DFT results

crystal	space group	case	method	remark	result	experiment
ScTaP2	P-3m1	-	DFT-PBEsol	-	density of states within about 0.4 eV of the Fermi energy 0.337 states/eV per atom; configurational energy relative to the ordered P-6m2 structure containing 30% unlike pairs 37.41 meV/atom	-
ordered ZnS0.25Se0.75	#6	-	DFT (LDA)	doubtful: it includes the strain energy of another functional's geometry	enthalpy of formation -0.70 eV/atom	-
Cd2ZnSSe2	I-4m2	-	DFT-PBE	-	minimum optical phonon frequency ω_min at the Γ point (imaginary modes negative) 48.93 cm^-1	-
FeOCl-type zirconium nitride bromide	-	-	r2SCAN+D3(BJ)	-	V/N 21.5 Å³ per atom	volume = 21.37 Å³/atom (diffraction)
Pb3Sn2S4Se	#8	-	HSEsol	-	theoretical bandgap energy 0.39 eV	-
Pb2Hg2S3Se	#156	P = 4.5 GPa	PET-OMat-S (machine-learned potential)	-	V/N 29.2 Å³ per atom	-
TaNbC	#156	P3m1 ordered phase, 17% dissimilar pairs	MS2	-	density of states within about 0.4 eV of the Fermi energy 0.332 states/eV per atom	-
CdBrI	#115	with the lattice vectors of HgBrI	PBE+D3(BJ)	-	mean nearest-neighbour distance 2.727 Å; mean bond length between the Cd site and its 4 nearest neighbours 2.727 Å	-